Simulation summary

- cubic SrLaMgZn [#216]: DFT-r2SCAN (remark: metallic, and in good metals electrons carry most of the heat) K/G 1.64, P-wave velocity VP 3.67 km s⁻¹, speed of sound (transverse waves) 2.13 km s⁻¹, mean acoustic wave velocity 2.36 km s⁻¹, ΘD 225 K, κph,min 0.45 W/(m·K)
- cubic TbCu₄In [#216]: DFT-r2SCAN (remark: metallic, and in good metals electrons carry most of the heat) K/G 2.03, P-wave velocity VP 4.51 km s⁻¹, speed of sound (transverse waves) 2.46 km s⁻¹, mean acoustic wave velocity 2.74 km s⁻¹, ΘD 328 K, κph,min 0.85 W/(m·K)
- tetragonal Ta₂WIr [#123]: DFT-r2SCAN (remark: metallic, and in good metals electrons carry most of the heat) K/G 2.48, P-wave velocity VP 4.78 km s⁻¹, speed of sound (transverse waves) 2.45 km s⁻¹, mean acoustic wave velocity 2.74 km s⁻¹, ΘD 321 K, κph,min 0.83 W/(m·K)
- orthorhombic Cu₄Ge₃SiO₁₂ [#25]: r2SCAN+rVV10 K/G 1.93, P-wave velocity VP 4.61 km s⁻¹, speed of sound (transverse waves) 2.55 km s⁻¹, mean acoustic wave velocity 2.84 km s⁻¹, ΘD 374 K, κph,min 1.1 W/(m·K)
- cubic La₃Au₃Sb₄ [#220]: r2SCAN+rVV10 K/G 1.92, P-wave velocity VP 3.83 km s⁻¹, speed of sound (transverse waves) 2.12 km s⁻¹, mean acoustic wave velocity 2.36 km s⁻¹, ΘD 237 K, κph,min 0.51 W/(m·K)
- AuIn5Te8 [C2]: r2SCAN+rVV10 K/G 1.99, P-wave velocity VP 2.85 km s⁻¹, speed of sound (transverse waves) 1.56 km s⁻¹, mean acoustic wave velocity 1.74 km s⁻¹, ΘD 159 K, κph,min 0.31 W/(m·K)
- T2 phase W₅SiB₂: DFT-r2SCAN (remark: metallic, and in good metals electrons carry most of the heat) K/G 1.97, P-wave velocity VP 5.83 km s⁻¹, speed of sound (transverse waves) 3.21 km s⁻¹, mean acoustic wave velocity 3.57 km s⁻¹, ΘD 457 K, κph,min 1.3 W/(m·K); vs experiment: Debye temperature = 470 K (calorimetric, low-temperature heat capacity)
- tetragonal La₅InSe₈ [#82]: r2SCAN+rVV10 K/G 2.08, P-wave velocity VP 4.02 km s⁻¹, speed of sound (transverse waves) 2.18 km s⁻¹, mean acoustic wave velocity 2.43 km s⁻¹, ΘD 241 K, κph,min 0.52 W/(m·K)
- tetragonal La₈Sb₅Se [#82]: r2SCAN+rVV10 (remark: metallic, and in good metals electrons carry most of the heat) K/G 2.05, P-wave velocity VP 3.83 km s⁻¹, speed of sound (transverse waves) 2.08 km s⁻¹, mean acoustic wave velocity 2.32 km s⁻¹, ΘD 219 K, κph,min 0.45 W/(m·K)
- monoclinic Ca₃Ag₄Si₂ [#12]: DFT-r2SCAN (remark: metallic, and in good metals electrons carry most of the heat) K/G 2.43, P-wave velocity VP 3.85 km s⁻¹, speed of sound (transverse waves) 1.98 km s⁻¹, mean acoustic wave velocity 2.22 km s⁻¹, ΘD 234 K, κph,min 0.54 W/(m·K)
- rhombohedral Sc₄Rh₂CuGa [#166]: DFT-r2SCAN (remark: metallic, and in good metals electrons carry most of the heat) K/G 2.78, P-wave velocity VP 5.29 km s⁻¹, speed of sound (transverse waves) 2.61 km s⁻¹, mean acoustic wave velocity 2.93 km s⁻¹, ΘD 338 K, κph,min 0.88 W/(m·K)
- trigonal Sn₃Sb₂Se₆ [#147]: r2SCAN+rVV10 (remark: metallic, and in good metals electrons carry most of the heat) K/G 2.76, P-wave velocity VP 2.98 km s⁻¹, speed of sound (transverse waves) 1.47 km s⁻¹, mean acoustic wave velocity 1.66 km s⁻¹, ΘD 160 K, κph,min 0.35 W/(m·K)
- triclinic Cs₃La(N₃)₆ [#2]: DFT-r2SCAN K/G 2.84, P-wave velocity VP 3.14 km s⁻¹, speed of sound (transverse waves) 1.54 km s⁻¹, mean acoustic wave velocity 1.73 km s⁻¹, ΘD 196 K, κph,min 0.50 W/(m·K)
- cubic Ru₃Sn₇ [#229]: DFT-r2SCAN (remark: metallic, and in good metals electrons carry most of the heat) K/G 3.53, P-wave velocity VP 4.27 km s⁻¹, speed of sound (transverse waves) 1.94 km s⁻¹, mean acoustic wave velocity 2.18 km s⁻¹, ΘD 236 K, κph,min 0.60 W/(m·K)
- Sr2AuBi2 [C2/m]: r2SCAN+rVV10 (remark: metallic, and in good metals electrons carry most of the heat) K/G 2.15, P-wave velocity VP 2.79 km s⁻¹, speed of sound (transverse waves) 1.49 km s⁻¹, mean acoustic wave velocity 1.67 km s⁻¹, ΘD 157 K, κph,min 0.32 W/(m·K)
- tetragonal Ca₅RhAu₄ [#123]: DFT-r2SCAN (remark: metallic, and in good metals electrons carry most of the heat) K/G 2.39, P-wave velocity VP 3.39 km s⁻¹, speed of sound (transverse waves) 1.76 km s⁻¹, mean acoustic wave velocity 1.96 km s⁻¹, ΘD 207 K, κph,min 0.48 W/(m·K)
- Mn2Al5 [P63/mmc]: DFT-r2SCAN (remark: metallic, and in good metals electrons carry most of the heat) K/G 1.39, P-wave velocity VP 7.15 km s⁻¹, speed of sound (transverse waves) 4.33 km s⁻¹, mean acoustic wave velocity 4.78 km s⁻¹, ΘD 582 K, κph,min 1.5 W/(m·K)
- orthorhombic sodium thiocyanate [#62]: DFT-r2SCAN K/G 2.18, P-wave velocity VP 3.94 km s⁻¹, speed of sound (transverse waves) 2.10 km s⁻¹, mean acoustic wave velocity 2.35 km s⁻¹, ΘD 263 K, κph,min 0.64 W/(m·K)
- hexagonal Ba₅Ru₂O₁₀ [#194]: DFT-r2SCAN K/G 2.43, P-wave velocity VP 4.67 km s⁻¹, speed of sound (transverse waves) 2.41 km s⁻¹, mean acoustic wave velocity 2.70 km s⁻¹, ΘD 317 K, κph,min 0.82 W/(m·K)
- Ta6Fe7 [R-3m]: DFT-r2SCAN (remark: metallic, and in good metals electrons carry most of the heat) K/G 1.88, P-wave velocity VP 4.99 km s⁻¹, speed of sound (transverse waves) 2.79 km s⁻¹, mean acoustic wave velocity 3.10 km s⁻¹, ΘD 381 K, κph,min 1.0 W/(m·K)
- tetragonal Ba₂MgGa₇ [#115]: DFT-r2SCAN (remark: metallic, and in good metals electrons carry most of the heat) K/G 1.42, P-wave velocity VP 4.13 km s⁻¹, speed of sound (transverse waves) 2.49 km s⁻¹, mean acoustic wave velocity 2.75 km s⁻¹, ΘD 288 K, κph,min 0.63 W/(m·K)
- tetragonal BaPd₂GeAs [#139]: DFT-r2SCAN (remark: metallic, and in good metals electrons carry most of the heat) K/G 2.29, P-wave velocity VP 4.07 km s⁻¹, speed of sound (transverse waves) 2.14 km s⁻¹, mean acoustic wave velocity 2.39 km s⁻¹, ΘD 257 K, κph,min 0.61 W/(m·K)
- Ni3Bi4 [C2/m]: DFT-r2SCAN (remark: metallic, and in good metals electrons carry most of the heat) K/G 2.18, P-wave velocity VP 3.30 km s⁻¹, speed of sound (transverse waves) 1.76 km s⁻¹, mean acoustic wave velocity 1.97 km s⁻¹, ΘD 211 K, κph,min 0.49 W/(m·K)
- tetragonal LaSc₃Zn₂ [#123]: DFT-r2SCAN (remark: metallic, and in good metals electrons carry most of the heat) K/G 1.43, P-wave velocity VP 4.69 km s⁻¹, speed of sound (transverse waves) 2.83 km s⁻¹, mean acoustic wave velocity 3.12 km s⁻¹, ΘD 330 K, κph,min 0.72 W/(m·K)
- monoclinic Ca₂HfTaP₄ [#10]: DFT-r2SCAN (remark: metallic, and in good metals electrons carry most of the heat) K/G 1.45, P-wave velocity VP 5.63 km s⁻¹, speed of sound (transverse waves) 3.38 km s⁻¹, mean acoustic wave velocity 3.74 km s⁻¹, ΘD 410 K, κph,min 0.94 W/(m·K)
- cubic Mg₈Sn₃Ge [#221]: DFT-r2SCAN K/G 1.23, P-wave velocity VP 5.35 km s⁻¹, speed of sound (transverse waves) 3.34 km s⁻¹, mean acoustic wave velocity 3.68 km s⁻¹, ΘD 376 K, κph,min 0.79 W/(m·K)
- tetragonal VPdPtAu [#99]: DFT-r2SCAN (remark: metallic, and in good metals electrons carry most of the heat) K/G 3.06, P-wave velocity VP 4.15 km s⁻¹, speed of sound (transverse waves) 1.98 km s⁻¹, mean acoustic wave velocity 2.23 km s⁻¹, ΘD 267 K, κph,min 0.73 W/(m·K)
- orthorhombic LaRh₅Si₂ [#71]: DFT-r2SCAN (remark: metallic, and in good metals electrons carry most of the heat) K/G 2.68, P-wave velocity VP 5.41 km s⁻¹, speed of sound (transverse waves) 2.70 km s⁻¹, mean acoustic wave velocity 3.03 km s⁻¹, ΘD 357 K, κph,min 0.94 W/(m·K)
- tetragonal Co₄ZnGa₃ [#123]: DFT-r2SCAN (remark: metallic, and in good metals electrons carry most of the heat) K/G 1.66, P-wave velocity VP 5.58 km s⁻¹, speed of sound (transverse waves) 3.23 km s⁻¹, mean acoustic wave velocity 3.59 km s⁻¹, ΘD 470 K, κph,min 1.3 W/(m·K)
- rhombohedral Y₂ScAlS₆ [#146]: DFT-r2SCAN K/G 2.46, P-wave velocity VP 6.00 km s⁻¹, speed of sound (transverse waves) 3.08 km s⁻¹, mean acoustic wave velocity 3.45 km s⁻¹, ΘD 368 K, κph,min 0.87 W/(m·K)
- tetragonal Mg₅Hf [#123]: DFT-r2SCAN (remark: metallic, and in good metals electrons carry most of the heat) K/G 1.50, P-wave velocity VP 4.98 km s⁻¹, speed of sound (transverse waves) 2.96 km s⁻¹, mean acoustic wave velocity 3.28 km s⁻¹, ΘD 348 K, κph,min 0.77 W/(m·K)
- tetragonal LaPtAl₂Ge [#107]: DFT-r2SCAN (remark: metallic, and in good metals electrons carry most of the heat) K/G 1.73, P-wave velocity VP 4.85 km s⁻¹, speed of sound (transverse waves) 2.77 km s⁻¹, mean acoustic wave velocity 3.08 km s⁻¹, ΘD 338 K, κph,min 0.78 W/(m·K)